Calculated properties

A sheet of Sc₂SeTe₂ was studied in DFT-PBE (remark: doubtful: the gap is so narrow that the bands may be crossed or inverted), where its theoretical band gap E_g equals 0.13 eV.
In experiments on Ir (Fm-3m), the band gap is 0 eV (a metal, no gap). Within AM05+SOC, hexagonal close-packed Ir is found to have a theoretical band gap E_g of 0.00 eV.
Within GFN1-xTB (tight binding), SnGeSi₁₀ [Cm, No. 8] is found to have a theoretical band gap E_g of 0.32 eV.
Mg2CdZnO4 [R-3m] was studied in HSE06@PBE, where its theoretical band gap E_g equals 3.50 eV.
Experimentally, AlGa2N3 (alloy, P63mc) has a band gap of 4.09 eV (film, photoluminescence peak). AlGa₂N₃ [P3m1, No. 156] was studied in GW (G0W0 from PBE), where its theoretical band gap E_g equals 3.63 eV.
Within DFT-PBEsol, BiAlO₄ [P6₃mc, No. 186] is found to have a theoretical band gap E_g of 0.76 eV.
Within optB88-vdW, Ti3GeO8 [Cmmm] (-2.4% biaxial strain in the (010) plane) is found to have a theoretical band gap E_g of 1.57 eV.
Within GLLB-SC, Ge4STe3 [Pm] (+0.75% biaxial strain in the (001) plane) (remark: doubtful: the k-points may have missed a band edge, or a crossing of bands) is found to have a theoretical band gap E_g of 0.69 eV.
OsMg₂H₆ [Fm3̄m, No. 225] ((111) plane strained biaxially by +1%) was studied in HSE06@PBE, where its theoretical band gap E_g equals 4.59 eV.
Within DFT-PBEsol, HfTaCN [P3m1, No. 156] (constrained to the TaNbCN lattice) is found to have a theoretical band gap E_g of 0.00 eV.
GeZnO2 [Cmmm] was studied in rSCAN, where its theoretical band gap E_g equals 0.75 eV.
PtPd2CoSi4 [Pm] was studied in DFT (LDA), where its theoretical band gap E_g equals 0.00 eV.
Li₂NaH₃ [P3̄m1, No. 164] ([112̄0] axis strained by +2%, remaining dimensions unchanged) was studied in DFT-PBE, where its theoretical band gap E_g equals 3.74 eV.
Within WC, ordered Na₀.₅Li₀.₅S [P3m1, No. 156] is found to have a theoretical band gap E_g of 1.10 eV.
Al₃In₂P₂As₃ [R3m, No. 160] (at 2 GPa) was studied in HSE06+D3(BJ), where its theoretical band gap E_g equals 1.52 eV.
Li2Si2O5 [Ccc2] was studied in DFT-r2SCAN, where its theoretical band gap E_g equals 5.87 eV.
Within DFT-PBE, ordered In₀.₅Al₀.₅Sb [P3m1, No. 156] ((0001) plane strained biaxially by -1%) is found to have a theoretical band gap E_g of 0.46 eV.
Within AM05, ordered Zr₀.₇₅Ti₀.₂₅N [Pm3̄m, No. 221] is found to have a theoretical band gap E_g of 0.00 eV.
Within RPBE, Ta5CrC6 [Cmmm] is found to have a theoretical band gap E_g of 0.00 eV.
In experiments on LaTe (NaCl type, Fm-3m), the band gap is 0 eV (a metal, no gap). Within AM05, CsCl-type LaTe is found to have a theoretical band gap E_g of 0.00 eV.
Within AM05, Hf3Ti4N7 [R-3m] is found to have a theoretical band gap E_g of 0.00 eV.
Hf₂CaSrO₆ [I4̄2m, No. 121] was studied in optB86b-vdW, where its theoretical band gap E_g equals 4.26 eV.
Within revTPSS, Ge2SbGaTe5 [P3m1] is found to have a theoretical band gap E_g of 0.00 eV.
Within HSE06@PBE, ZrGeSi₂O₈ [C2, No. 5] ((100) in-plane biaxial strain of -4.5%, no out-of-plane cell relaxation) is found to have a theoretical band gap E_g of 6.29 eV.
Within DFT-HSE06, MoWSe₂Te₂ [P3m1, No. 156] (at 3 GPa) is found to have a theoretical band gap E_g of 0.82 eV.
Ca2SnPCl3 [P4/mmm] (on the lattice of Ca2SnPBr3) was studied in PBEsol+D3(BJ), where its theoretical band gap E_g equals 0.00 eV.
Within HSE06@PBE, ordered W₀.₅Mo₀.₅O₃ [Amm2, No. 38] ([100], [010] shear strain component = +3.6%) is found to have a theoretical band gap E_g of 2.88 eV.
Within LDA+U, Cu₂BaO₂ [I4₁/amd, No. 141] ((100) plane strained biaxially by -3%) is found to have a theoretical band gap E_g of 1.45 eV.
A sheet of NbVO₄ was studied in DFT (LDA), where its theoretical band gap E_g equals 0.00 eV.
Within DFT-PBEsol, Ta₂HfO₆ [P3̄m1, No. 164] is found to have a theoretical band gap E_g of 0.00 eV.
Hg₆SSe₂Te₃ [P3m1, No. 156] was studied in B3LYP (remark: doubtful: the k-mesh, or the interpolation on it, may be too coarse), where its theoretical band gap E_g equals 0.43 eV.
Within DFT-PBE, KAlSTe [Pmm2] (at 4.5 GPa) is found to have a theoretical band gap E_g of 0.00 eV.